Simulation summary

When a two-dimensional (2D) nanosheet of InTe (R3m, rhombohedral) (2 layers) is calculated with HSE06@PBE, the calculated smallest valence-to-conduction band gap at the same k-point is 1.551 eV. Experimentally, InTe (P63/mmc) has a band gap of 2.1 eV (film, 1 layer, scanning tunnelling spectroscopy).
We ran GGA-PBEsol on chalcopyrite CuInTe2(110) surface (6.6 Å film) and found that its average nearest-neighbor distance ⟨dNN⟩ is 2.569 Å, its film thickness measured between the outermost atomic centers is 4.740 Å and its shortest nearest-neighbor distance is 2.493 Å.
When a two-dimensional (2D) nanosheet of Bi2Se2Te is calculated with HSE06, the VBM depth below vacuum is 6.40 eV.
We ran vdW-DF on Pd7Ga3(010) surface (C2/m, monoclinic) (8.2 Å film) (remark: doubtful: it includes the strain energy of another functional's geometry) and found that its surface formation energy is 1.21 J m-2.
We ran PBE0@PBE on Li2Bi2Se3S(100) surface (Imm2, orthorhombic) (8.4 Å film) and found that its VBM depth below vacuum is 5.49 eV.
When a phosphorus substitutional on selenium (PSe) in a sheet of MoSe2 (4.17% P) is calculated with GGA-PBEsol, the vertical distance between the top and bottom atoms is 3.392 Å, the mean dopant–neighbour distance over the 3 closest atoms is 2.409 Å and the change in the in-plane area per atom is -0.181 %.
When bcc Fe(001) surface (Im-3m, cubic) (14.2 Å film) is calculated with GGA-PBEsol, the net magnetization is 2.40 μB/atom.
When a chlorine substitutional on oxygen (ClO) in MnO (R-3m, rhombohedral) (1 in 14) is calculated with GGA-PBE, the ΔE_sub is 3.38 eV.
When SrCd2As2(0001) surface (P-3m1, trigonal) (14.7 Å film) is calculated with GGA-PBE, the surface formation energy is 0.39 J m-2.
When In4Ga3BAl2Sb10 (C2, monoclinic) is calculated with PET-OMat-S (machine-learned potential), the aggregate compressional wave velocity VP is 3.829 km/s, the transverse sound velocity vt of the polycrystalline aggregate is 2.151 km/s and the Debye temperature derived from elastic moduli is 226.6 K.
We ran LDA on Ni2Ag3(100) surface (C2/m, monoclinic) (3.8 Å film) and found that its net magnetization is 0.20 μB/atom.
We ran GGA-PBE on TiCoSi(100) surface (Pnma, orthorhombic) (9.2 Å film) and found that its average nearest-neighbor distance ⟨dNN⟩ is 2.341 Å, its film thickness measured between the outermost atomic centers is 8.835 Å and its shortest nearest-neighbor distance is 2.194 Å.
We ran GGA-PBEsol on hexagonal TiB2(11-20) surface (9.1 Å film) and found that its E_vac − EF is 4.64 eV. When TiB2 (P6/mmm) is measured, the work function is 3.88 eV (thermionic constant term, thermionic emission).
When InScO3(100) surface (C2/m, monoclinic) (23.0 Å film) is calculated with GGA-PBEsol, the surface formation energy is 0.99 J m-2.
When an aluminum substitutional on silicon (AlSi) in sinoite (Si2N2O) (1 in 12) is calculated with GGA-PBEsol (remark: doubtful: it includes the strain energy of another functional's geometry), the ΔE_sub is 1.91 eV.
When a nitrogen substitutional on oxygen (NO) (site 1 of 2) in HfZrSi2O8 (I-4, tetragonal) (1 in 16) is calculated with GGA-PBE, the net spin magnetic moment per cell is 1 Bohr magnetons.
We ran LDA on a (111) film of Au (about 12 Å thick, with Fe for the outermost Au) and found that its net magnetization is 1.17 μB/atom.
When neutral antisite lithium on the sodium sublattice (LiNa) in Na2Li2Ba3SrH12 (P-4m2, tetragonal) (40-atom cell, from the pure elements) is calculated with SevenNet-0 (machine-learned potential), the defect formation enthalpy ΔHf is -0.90 eV.
We ran SevenNet-l3i5 (machine-learned potential) on ZnSiN2 (R3m, rhombohedral) and found that its ΔEf is -0.52 eV atom⁻¹.
We ran SCAN on a tin substitutional on antimony (SnSb) in ordered Al0.75In0.25Sb (P-43m, cubic) (1 in 16) (remark: doubtful: it includes the strain energy of another functional's geometry) and found that its ΔE_sub is 1.00 eV.
We ran HSE06 on KCd4P3 (R-3m) (under -3% of biaxial strain in the (0001) plane) and found that its calculated max. energy gap near EF is 0.806 eV and its calculated energy gap between occupied and unoccupied states is 0.806 eV.
We ran PET-MAD-S 1.6 (machine-learned potential) on ordered Hf0.5Zr0.5N (P4/mmm, tetragonal) and found that its ΔEf is -1.94 eV atom⁻¹.
We ran PW91 on L12 Ag3Au (Pm-3m) and found that its density of states N(E) averaged over approximately EF ± 0.4 eV is 0.282 states/eV per atom.
When MgSnN2 (P-6m2, hexagonal) is calculated with GGA-PBE (remark: doubtful), the density of states N(E) averaged over approximately EF ± 0.4 eV is 0.059 states/eV per atom.